Computed values

With HSEsol, we obtain for the lanthanum scandium tantalum oxide La2ScTaO7 in Cmmm, No. 65 a calculated smallest direct gap of 4.175 eV.
With GW (G₀W₀@PBE), we obtain for cubic CsSnBr3 a calculated smallest direct gap of 1.288 eV.
With PBE0, we obtain for the sodium lithium mercury telluride NaLiHgTe2 in P-4m2, No. 115 a calculated smallest direct gap of 1.798 eV.
Calculations on GeSi2 in C2/c, No. 15 with DFT (PBE) yield a calculated smallest direct gap of 0.470 eV.
Calculations on PbGe2SiO8 in C2, No. 5 (under uniaxial strain of +0.5% in the [100] direction) with optB88-vdW yield a calculated smallest direct gap of 1.627 eV.
With HSE06@PBE, we obtain for α-GeSe in Pnma, No. 62 (+2% biaxial strain parallel to (100), zero out-of-plane strain) a calculated smallest direct gap of 1.522 eV. In the lab, unstrained GeSe (orthorhombic layered, Pnma) shows a smallest direct gap of 1.21 eV (300 K, photoreflectance).
With HSE06@PBE, we obtain for ordered Ga0.625Al0.375N in Cm, No. 8 ((001) biaxial strain, ε = +2.4%) a calculated smallest direct gap of 3.425 eV.
With HSE06@PBE, we obtain for Ba2HfZrO6 in P4/mmm (+0.75% uniaxial strain along [001]) a calculated smallest direct gap of 5.386 eV.